Computed values

Formula & Space group & System & experiment & Method & Remark & Result \\
\hline
TaBiAs2O10 & Pm, monoclinic & - & - & DFT-PBE & - & density 6.146 g/cm³; mean distance to the nearest neighbour 1.817 Å; lattice constant a 3.829 Å; lattice constant b 3.798 Å; lattice constant c 13.02 Å; β of the conventional cell 93.49 ° \\
LiAlTe2 & R3m & - & - & MACE-MPA-0 (machine-learned potential) & - & elastic constant C44 10.37 GPa \\
ordered MnHg0.5Cd0.5 & Fm-3m, cubic & -2.4% uniaxial strain along [111] & - & PET-OMat-S (machine-learned potential) & - & volume 17.9 Å³ per atom \\
V2WMoTe8 & P-6m2, hexagonal & - & - & DFT-HSE06 & - & magnetic moment 0.17 μB per atom \\
Si2GeSn & R3m & +2.4% uniaxial strain along [1-100] & - & rVV10 & - & volume 25.9 Å³ per atom \\
ZrGeTe4 & Cmc2_1, orthorhombic & -3.6% uniaxial strain along [001] & unstrained ZrGeTe4 (Cmc21): volume = 29.04 Å³/atom (150 K, diffraction) & PBE+D3(BJ) & - & volume 27.7 Å³ per atom \\
CuAl3 & Pm-3m & - & - & optB88-vdW & - & density of states within about 0.2 eV of the Fermi level 0.350 states/eV per atom; mean Fermi velocity 12.50 10⁵ m/s; energy relative to the C2/m structure 17.80 meV/atom \\
zinc-blende GaSb & F-43m & - & highest zone-centre phonon = 226 cm⁻¹ (by Raman scattering, on a bulk sample) & MACE-MPA-0 (machine-learned potential) & without LO-TO splitting & highest zone-center phonon 199 cm⁻¹ \\
Cd2Ti2P3Cl3 & C2/m, monoclinic & at 1.5 GPa & - & PBE+D3(BJ) & - & longest distance from P to its first shell of neighbours 2.655 Å; change in volume -3.728 % \\
Fe3Ag3Sb2 & P4mm, tetragonal & - & - & DFT-r2SCAN & - & magnetic moment 0.98 μB per atom \\
Ga3Li & Pm-3m, cubic & -2.4% biaxial strain in the (111) plane & - & DFT-PBE & - & volume 16.6 Å³ per atom \\
SiGeSeS3 & P1, triclinic & - & - & GLLB-SC & - & electron effective mass 0.75 electron masses \\